Simulation summary

compound; symmetry; case; observed; method; volume [Å³/atom]
CaMg2P2; P-3m1; -; -; DFT-r2SCAN; 21.5
Ni7Mn; No. 225; (001)-plane biaxial strain: -1.5%; -; DFT-PBEsol; 10.5
InGa3PSb3; P3m1; -; -; DFT (LDA); 27.1
PdS; No. 131; -; PdS (P42/m): volume 17.07 Å³/atom (diffraction); DFT-PBEsol; 18.4
Mg2BN2Cl; No. 15; -; Mg2BN2Cl (Pbca): volume 14.26 Å³/atom (diffraction); WC; 14.9
CoFeMn2Ba2P4; No. 21; under an applied pressure of 9 GPa; -; HSEsol+SOC; 15.8
PdMoHf2; No. 225; -; -; MS2; 17.4
NiPt2Co; P4/mmm; -; -; DFT-PBEsol; 12.9
Ge2SSe; I41/amd; at 2 GPa; -; r²SCAN+SOC; 20.3
AuAg; C2/m; -; -; DFT-r2SCAN; 17.4
Ti2SSeTe2; No. 156; -; -; r²SCAN+rVV10; 24.3
Na2ZnMgF6; No. 225; -; -; DFT (LDA); 11.6
periclase (MgO); -; -; volume 9.35 Å³/atom (300 K, diffraction); LAK; 9.3
KIrS2; R3m; +1.5% uniaxial strain along [0001]; -; SCAN; 20.1
Al2TiSi; No. 119; -; -; DFT-r2SCAN; 14.6
NbTi2C2Si; No. 187; -; -; DFT (LDA); 11.9